{"compound": "ScAlO3 (scandium orthoaluminate)", "space_group": "C2/c", "system": "at 12 GPa", "method": "rigid-ion Morse (force field)", "volume [Å3/atom]": 9.3, "experiment": "ScAlO3 (Pnma) at ambient pressure: volume 9.30 Å³/atom (283 K, diffraction)"}
{"compound": "TaW6Mo", "space_group": "P2/m", "method": "PET-OMAD-S (machine-learned potential)", "Voigt–Reuss–Hill shear modulus [GPa]": 106.5, "Young's modulus E in the Hill approximation [GPa]": 282.9, "Voigt-Reuss-Hill Poisson ratio ν_VRH": 0.329, "polycrystalline P-wave velocity [km s⁻¹]": 4.805, "transverse sound velocity vt of the polycrystalline aggregate [km s⁻¹]": 2.428, "ΘD (elastic) [K]": 322.6}
{"compound": "AlMoN2", "space_group": "P-3m1", "system": "on the lattice of VMoN2", "method": "DFT (r2SCAN)", "calculated E_gap [eV]": 0.00}
{"compound": "TiNbN2", "space_group": "C2/m", "system": "-0.8% uniaxial strain along [100]", "method": "PET-OMAD-S (machine-learned potential)", "elastic strain energy [meV atom⁻¹]": 0.643, "σ (uniaxial, tension positive) [GPa]": -2.555}
{"compound": "Hf2TiVN4", "space_group": "Cmmm", "method": "DFT (LDA)", "density of states N(E) averaged over approximately EF ± 0.2 eV [states/eV per atom]": 0.461, "electron spin polarization in an energy window around EF [%]": -3.26, "largest local magnetic moment (spin contribution) [Bohr magnetons]": 0.797}
{"compound": "tetragonal barium metatitanate", "system": "+2% biaxial strain in the (110) plane, other dimensions held", "method": "MACE-MPA-0+D3(BJ) (machine-learned potential)", "elastic strain energy [meV atom⁻¹]": 9.548, "average in-plane normal stress (+ tensile, − compressive) [GPa]": 5.492}
{"compound": "TaCoAl", "space_group": "Cmmm", "method": "MACE-MPA-0 (machine-learned potential)", "incompressibility [GPa]": 174}
{"compound": "Ag2CaH2Cl2", "space_group": "P4/mmm", "method": "r2SCAN+D3(BJ)", "volume [Å3/atom]": 20.6}
{"compound": "Ca2ZrSnO6", "space_group": "Amm2", "method": "BLYP", "calculated E_gap [eV]": 2.42}
{"compound": "FeCoB2", "space_group": "Amm2", "system": "+2% uniaxial strain along [100]", "method": "SevenNet-0 (machine-learned potential)", "elastic strain energy [meV atom⁻¹]": 1.888, "σ (uniaxial, tension positive) [GPa]": 4.222}
{"compound": "Cd4Hg2SSe5", "space_group": "P3m1", "system": "-1% uniaxial strain along [0001]", "method": "PET-OMat-S (machine-learned potential)", "volume [Å3/atom]": 29.5}
{"compound": "NiCoO2", "space_group": "R-3m", "system": "on the lattice of PtCoO2", "method": "DFT (PBEsol)", "remark": "doubtful", "density of states N(E) averaged over approximately EF ± 0.2 eV [states/eV per atom]": 0.779, "electron spin polarization in an energy window around EF [%]": -7.69}